Computed values

Within r2SCAN meta-GGA, Rb2SF4Cl2 (I4/m) is found to have a hole mass (harmonic mean over directions) of 2.138 m_e.
Within r2SCAN meta-GGA, Sn2NaAgI6 (No. 146) is found to have a theoretical band gap of 1.76 eV.
AlGaS3 (No. 9) was studied in r2SCAN meta-GGA, where its bulk modulus equals 37 GPa.
YLaMg4 (No. 216) was studied in DFT-LDA, where its density of states within about 0.2 eV of the Fermi level equals 1.053 states/eV per atom.
Cu2SnSiS4 (I-42m) was studied in rMS-RPBEl, where its theoretical band gap equals 0.52 eV.
NiCuAg8 (No. 65) (biaxial ε_∥ = +3%, (001) plane) was studied in HSE06 hybrid DFT, where its volume equals 16.7 Å³ per atom.
Within AM05, W2Mo2Si7Ge (I4mm) is found to have a volume of 13.4 Å³ per atom.
Within DFT (PBEsol), ZnCuAuRh (No. 47) is found to have a resistivity at 300 K of 9.1 μΩ cm.
Within DFT (PBEsol), Cd2Nb2S7 (C2/m) is found to have a transverse speed of sound in a polycrystal of 1.516 km/s and an elastic Debye temperature of 171.9 K.
Within HISS, KF2H (No. 194) is found to have a theoretical band gap of 9.76 eV.
AuIn2 (P4/nmm) was studied in r²SCAN+SOC, where its density of states within about 0.2 eV of the Fermi level equals 0.351 states/eV per atom.
AlTi2C (No. 166) was studied in DFT (PBEsol), where its density of states within about 0.2 eV of the Fermi level equals 0.367 states/eV per atom, its mean Fermi velocity equals 4.011 10⁵ m/s, its Drude plasma energy (mean over directions) equals 3.583 eV, its Drude plasma energy (in the basal plane) equals 4.149 eV, its Drude plasma energy (along c) equals 2.023 eV and its resistivity times mean free path, ρλ (mean over directions) equals 17.41 10⁻¹⁶ Ω m².
AlCuCoW (No. 99) was studied in r2SCAN meta-GGA, where its volume equals 12.6 Å³ per atom.
Within HISS, Sn3AlC3N (No. 6) is found to have a volume of 14.3 Å³ per atom.
alpha-quartz SiO2 (No. 154) was studied in HSE06 hybrid DFT, where its theoretical band gap equals 7.81 eV. As measured, it has a band gap of 9.0 eV (quartz, approximate).
Within r²SCANh, Na2HgSnCl6 (R3) is found to have a theoretical band gap of 2.51 eV.
SnCdCu2Te4 (No. 121) (under uniaxial strain of +0.8% in the [001] direction) was studied in r²SCAN+rVV10, where its energy relative to the unstrained cell equals 0.216 meV/atom and its uniaxial stress, positive in tension equals 0.293 GPa.
AuGeSiP3 (Cm) was studied in optB88-vdW, where its volume equals 20.7 Å³ per atom.
SrCa2PbSe4 (P2/m) was studied in r2SCAN meta-GGA, where its density equals 5.079 g/cm³, its mean distance to the nearest neighbour equals 3.017 Å, its lattice constant a equals 7.440 Å, its lattice constant b equals 4.299 Å, its lattice constant c equals 7.486 Å and its β of the conventional cell equals 109.4 °.
Mn2CaSi2N (No. 139) was studied in r2SCAN meta-GGA (remark: not the ground state), where its lowest optical phonon at the zone centre (negative if imaginary) equals 139.2 cm⁻¹.
Within PET-OMat-S (machine-learned potential), FeTi2H2 (No. 139) is found to have a shear modulus (Hill average) of 69.00 GPa, a Young's modulus (Hill average) of 181.2 GPa, an elastic constant C11 of 301.1 GPa, an elastic constant C12 of 53.59 GPa, an elastic constant C13 of 124.5 GPa and an elastic constant C33 of 248.0 GPa.
Within DFT (PBEsol), Ni2ZrMg (No. 225) ([001], [110] shear strain component = +2.25%) is found to have a lowest optical phonon at the zone centre (negative if imaginary) of 110.4 cm⁻¹.
MoZrSe4 (No. 59) was studied in BEEF-vdW, where its volume equals 24.6 Å³ per atom.
Fe3Se4 (No. 227) was studied in PBEsol+SOC (remark: not the ground state), where its density of states within about 0.4 eV of the Fermi level equals 1.248 states/eV per atom, its largest spin moment on one atom equals 1.472 μB and its largest orbital moment on one atom, in size equals 0.101 μB. In the lab, Fe3Se4 (monoclinic, pseudo NiAs type, C2/m) shows an ordered moment of 2.89 μB (powder, for Fe, 4.2 K, Fe(1) site, 2(c), neutron diffraction).
Al5SbAs4 (No. 71) was studied in SevenNet-0 (machine-learned potential), where its volume equals 19.7 Å³ per atom.
RbAg3Te2 (P-3m1) (-0.8% biaxial strain in the (0001) plane) was studied in HSE06 hybrid DFT, where its theoretical smallest direct gap equals 2.676 eV.
Within HSE06 hybrid DFT, Ga2Cu2SeS3 (No. 5) is found to have a theoretical band gap of 1.94 eV. Experiment gives CuGaS1.5Se0.5 (alloy, I-42d) a band gap of 2.29 eV (experimental value quoted from Samanta).
La4SeS3F4 (Fmm2) was studied in vdW-DF2, where its energy of formation equals -3.33 eV per atom.
ScInN2 (P2/m) was studied in PET-OMat-S (machine-learned potential), where its lowest optical phonon at the zone centre (negative if imaginary) equals 103.0 cm⁻¹.
rhombohedral AlLaO3 (No. 167) (biaxial ε_∥ = +2.4%, (10-10) plane) was studied in HSE06 hybrid DFT, where its theoretical band gap equals 5.09 eV. Measurements on unstrained AlLaO3 (perovskite, R-3c) find a band gap of 5.6 eV.
Within DFT (PBEsol), Mn2C (Pnnm) is found to have a density of states within about 0.4 eV of the Fermi level of 1.154 states/eV per atom, a spin polarisation near the Fermi level of 33.16 %, a highest zone-centre vibration of the computed cell of 734.7 cm⁻¹ and a largest spin moment on one atom of 1.377 μB.
zinc-blende InP (No. 216) was studied in r2SCAN meta-GGA, where its mean lattice thermal conductivity at 300 K equals 77.74 W/(m K) and its mean lattice thermal conductivity at 300 K with a single isotope of each element equals 78.61 W/(m K). Measurements on it find a thermal conductivity of 68 W/(m K) (cubic, 300 K).